Calculated properties

Na2CaH2Cl2 (P4/mmm); PBE+D3(BJ); ΔEf: -1.18 eV/atom
Cs₂CuAsBr₆ (No. 225); HSE06 hybrid DFT; theoretical smallest direct gap: 2.282 eV
KSrHfBiO₆ (No. 216); DFT (PBEsol); volume per atom: 14.1 Å3/atom
Nb₆InSn intermetallic (No. 200); MACE-MPA-0 (machine-learned potential); ΔEf: -0.10 eV/atom
SiGe₅Sb₈ (No. 6); r2SCAN+D3(BJ); density of states within about 0.4 eV of the Fermi energy: 0.259 states/eV per atom
tetragonal PbTiO₃ (No. 99), +0.8% uniaxial strain parallel to [110]; DFT-LDA; volume per atom: 12.0 Å3/atom; vs measured: unstrained PbTiO3 (P4mm): volume 12.63 Å³/atom (diffraction)
PbSc2SnO6 (P4/mmm); DFT (PBE); volume per atom: 13.7 Å3/atom
HgCdSeTe (No. 160); PBE+D3; density of states within about 0.2 eV of the Fermi energy: 0.508 states/eV per atom; Fermi velocity averaged over the Fermi surface: 5.075 10⁵ m/s
O3-KCrS₂, (0001) biaxial strain, ε = -3.6%; AM05; magnetization M: 0.75 μB/atom
MnGeO3 (R3c); PET-OMat-S (machine-learned potential) (remark: not the ground state); B0: 166 GPa
K₂BiAsSnS₆ (No. 143); r2SCAN meta-GGA; hole effective mass (harmonic mean over directions): 1.067 m0
In4P3As (P3m1); r2SCAN+rVV10 (remark: doubtful: it includes the strain energy of another functional's geometry); ΔEf: -0.34 eV/atom
MoReS2Se2 (P-6m2), +1.6% biaxial strain in the (0001) plane, other dimensions held; DFT-LDA; density of states within about 0.2 eV of the Fermi energy: 0.461 states/eV per atom
WMoO₂S₂ (No. 187); r2SCAN+rVV10; density of states within about 0.2 eV of the Fermi energy: 0.110 states/eV per atom
niobium tungsten molybdenum sulfide (NbWMoS₆) (No. 8), (010) biaxial strain, ε = -3%; r2SCAN+D3(BJ); unit-cell parameter a: 11.82 Å; unit-cell edge length b: 3.265 Å; c: 9.306 Å; theoretical density: 6.025 g cm⁻³; mean nearest-neighbour (NN) spacing: 2.391 Å; shortest Mo nearest-neighbour distance: 2.370 Å
titanium molybdenum nitride (TiMoN₂) (No. 166); DFT (PBE); density of states within about 0.2 eV of the Fermi energy: 0.540 states/eV per atom; Fermi velocity averaged over the Fermi surface: 5.381 10⁵ m/s